1. NiAs-type AuSn(10-10) slab, 7.5 Å slab: PBEsol mean distance to the nearest neighbour 2.778 Å, distance between the film's outermost nuclei 5.805 Å, shortest distance between two atoms 2.765 Å
2. PtPdSi2 (space group Pmc21), neutral B interstitial, 32-atom cell: PBE density of states within about 0.4 eV of the Fermi level 0.288 states/eV per atom
3. tetragonal barium dioxide(110) slab, 13.3 Å slab: HSE06@PBE ionization potential 4.46 eV
4. Ta2SiC (space group P4/mmm, no. 123): PBE density 11.77 g/cm³, mean distance to the nearest neighbour 2.416 Å, mean distance from C to its 6 nearest neighbours 2.420 Å, mean distance from Si to its 6 nearest neighbours 2.420 Å
5. TiMo (space group Cmmm, no. 65): LDA volume 15.1 Å³ per atom
6. NiMg(110) slab (space group Pm-3m, no. 221), 8.5 Å slab: r2SCAN+rVV10 work function 3.94 eV
7. ZrTiSe4 (space group P2/m), sheet, 2 layers: PBE+D3(BJ) mean distance to the nearest neighbour 2.586 Å, height between the outermost atoms 9.211 Å, mean spacing of the layers 5.990 Å
8. AuGaTe2(11-20) slab (space group R3m, no. 160), 8.9 Å slab: PBEsol surface energy 0.16 J/m²
9. LaYGeO5 (space group Pc), neutral Ge vacancy (site 1 of 2), 32-atom cell, from the pure elements: PBE defect formation energy 8.76 eV
10. YInSi2O7 (space group C2): PBE mean electron mass 0.47 electron masses
11. WRu(11-20) slab (space group R-3m, no. 166), 4.1 Å slab: PBEsol mean distance to the nearest neighbour 2.500 Å, distance between the film's outermost nuclei 2.450 Å, shortest distance between two atoms 2.392 Å
12. ε-Ag3Sn (space group Pmmn), (100) surface, 4.9 Å film: RPBE work function 4.20 eV
13. ordered SnS0.5Se1.5 (space group Pm, no. 6), 2D slab, 1L nanosheet: PBE+D3(BJ) cleavage energy 0.35 J/m²
14. Ga4P2AsSb (space group Cm), (010) surface, 8.0 Å film: HSE06@PBE computed band gap 1.57 eV
15. NiAs-type chromium(II) telluride(10-10) slab (space group P63/mmc, no. 194), 3.5 Å slab: PBE density of states within about 0.2 eV of the Fermi level 0.341 states/eV per atom, spin polarisation near the Fermi level 79.61 %, largest spin moment on one atom 3.793 μB
16. Al2PSb (space group Pmm2): PBEsol elastic Debye temperature 364.5 K
17. BiSbSeTe2 (space group P2/m), sheet, 1 layer: PBE+D3 ionization potential 5.13 eV
18. monoclinic lithium zirconium oxide(010) slab (space group C2/c, no. 15), 13.6 Å slab: HSE06@PBE computed smallest direct gap 4.905 eV [experiment: bulk Li2ZrO3 (C2/c): smallest direct gap 5.5 eV (powder, UV-vis diffuse reflectance)]
19. wurtzite SiGe (space group P63mc): GFN1-xTB (tight binding) volume 23.2 Å³ per atom
20. CoNiB(010) slab (space group Ima2, no. 46), 7.4 Å slab: MACE-MPA-0 (machine-learned potential) surface energy 3.09 J/m²
21. MoGe (space group P213): PBE volume 15.6 Å³ per atom
22. CdNiSe2 (space group R3m), (11-20) surface, 6.1 Å film: r2SCAN net moment 0.34 μB per atom
23. alpha-quartz silicon(IV) oxide: PBE energy of formation -2.80 eV per atom [experiment: formation enthalpy -217.5 kcal/mol (α-quartz, rotating-bomb calorimetry)]
24. BiSbTe3 (space group C2/m, no. 12): r2SCAN+rVV10 computed smallest direct gap 0.247 eV